compound, space group, system, method, remark, result, measured
Mg2 O3 Ta1, C2/m, -, GGA-PBEsol, doubtful: it relaxed to a cell whose proportions differ from the given one's by over 8%, density of states within about 0.4 eV of the Fermi level 0.316 states/eV per atom; highest zone-centre vibration of the computed cell 533.8 cm⁻¹, -
Al2 Ca2 In1, Immm, -, GGA-PBEsol, -, bulk modulus 45 GPa, -
Ga1 La4 P1 S2, P2/m, -, rev-vdW-DF2, -, density of states within about 0.2 eV of the Fermi level 0.437 states/eV per atom, -
F6 Na1 Ru1, R-3, under biaxial strain of -1% in the (0001) plane, GGA-PBEsol, doubtful: it relaxed to a cell whose proportions differ from the given one's by over 8%, volume 16.4 Å³/atom, -
ordered SnS0.5Se1.5, C2, -, GGA-PBEsol, -, volume 29.6 Å³/atom, -
ordered Hf0.75Zr0.25O2, I-42m, -, r²SCAN, -, formation energy -3.85 eV/atom, -
niobium mononitride (NbN), Pm-3m, -, MS0, -, calculated band gap 0.00 eV, "NbN (Fm-3m): band gap 0 eV (a metal, no gap)"
Pb3 Se5 Zn2, R3m, under biaxial strain of +2% in the (0001) plane, rVV10, -, volume 29.2 Å³/atom, -
NiMgGa, Amm2, -, r²SCAN, without LO-TO splitting, highest zone-center phonon 357 cm-1, -
Ba1 Pd1 Te1, F-43m, -, GGA-PBEsol, doubtful: the cell is unstable against strain in DFT, elastic constant C11 105.1 GPa; elastic constant C12 30.50 GPa; elastic constant C44 -21.91 GPa, -
TiNi6Si4, P-6m2, -, DFT-LDA, -, density of states within about 0.4 eV of the Fermi level 0.524 states/eV per atom, -
Li2 Nb1 O6 Sb1, R-3, -, r²SCAN, -, hole mass (harmonic mean over directions) 2.024 m_e, -
Al1 Ga1 S1 Se2 Te1 Zn1, P1, -, r²SCAN, -, formation energy -0.81 eV/atom, -
Ag1 Se1 Te1 Y1, R-3m, -, GGA-PBEsol, -, calculated smallest direct gap 1.743 eV, -
Ag1 Ni4 Zr1, F-43m, under biaxial strain of +1.2% in the (001) plane, r²SCAN, -, "resistivity times mean free path, ρλ (along c) 12.27 10⁻¹⁶ Ω m²; energy relative to the unstrained cell 3.458 meV/atom; mean in-plane stress, positive in tension 3.482 GPa", -
Ga3AlPBi3, Pmm2, -, r²SCAN, -, volume 28.6 Å³/atom, -
Nb3 O6 W1, R3, -, r²SCAN+D3(BJ)-ATM, -, density of states within about 0.4 eV of the Fermi level 0.609 states/eV per atom, -
Au2 C2 N2 O1 S1, Pm, -, DFT-LDA, -, calculated band gap 1.80 eV, -
Sb2S2Se, R3m, -, HSE06+D3(BJ), -, electron effective mass 0.32 m_e, -
antiperovskite Fe3PdN, -, -, HSE12, -, largest spin moment on one atom 3.130 μB, -
Ba2 Br1 C1 I1 N2, Cm, -, DFT-LDA, -, mean electronic relative permittivity 3.546; long-wavelength refractive index (mean over directions) 1.883, -
Hg1 Na1 Sb1 Te4, I-4, -, HSE12s, without LO-TO splitting, highest zone-center phonon 207 cm-1, -
Pb2 S1 Se3 Sn2, Pmm2, "ε_[010] = +1.5%, uniaxial", GGA-PBEsol, without LO-TO splitting, highest zone-center phonon 182 cm-1, -
BiSb3Se4Te2, Pm, -, vdW-DF3-opt1, doubtful: the gap is so narrow that the bands may be inverted, electron effective mass 0.11 m_e, -
As1 Ni5, Cmmm, -, MACE-MPA-0 (machine-learned potential), -, bulk modulus 199 GPa, -
F6 Ga1 Sb1, R-3, -, WC, -, calculated smallest direct gap 4.034 eV, -
Cs1 Nd1 O2, R-3m, pressurized to 2 GPa, SevenNet-0+D3(BJ) (machine-learned potential), without LO-TO splitting, highest zone-center phonon 425 cm-1, -
ordered Si0.5Ge0.5, Amm2, sheared by +1.5% between the [100] and [001] axes, TASK, -, calculated band gap 0.87 eV, "Si0.5Ge0.5 (alloy, amorphous): optical gap 1.43 eV (film, hydrogenated a-Si,Ge:H, about 50 at.% Ge, magnetron sputtered, Tauc plot)"
stannite Cu2ZnSiTe4, I-42m, "ε_[110] = +1.5%, uniaxial", M11-L, -, calculated band gap 0.69 eV, "unstrained Cu2ZnSiTe4 (stannite, I-42m): band gap 1.47 eV (300 K, direct)"
Ir1 Pt2, P-3m1, -, GGA-PBEsol, -, density of states within about 0.2 eV of the Fermi level 1.501 states/eV per atom; mean Fermi velocity 3.985 10⁵ m/s; shear modulus (Hill average) 115.9 GPa; Young's modulus (Hill average) 310.2 GPa; elastic constant C11 469.0 GPa; elastic constant C12 258.5 GPa, -
Sr2RuH6, Fm-3m, +3% biaxial strain in the (001) plane, r²SCAN+D3(BJ)-ATM, -, volume 12.5 Å³/atom, unstrained Sr2RuH6 (Fm-3m): volume 12.19 Å³/atom (diffraction)
Co1 Mg1, Pm-3m, -, HSE, doubtful; without LO-TO splitting, highest zone-center phonon 243 cm-1, -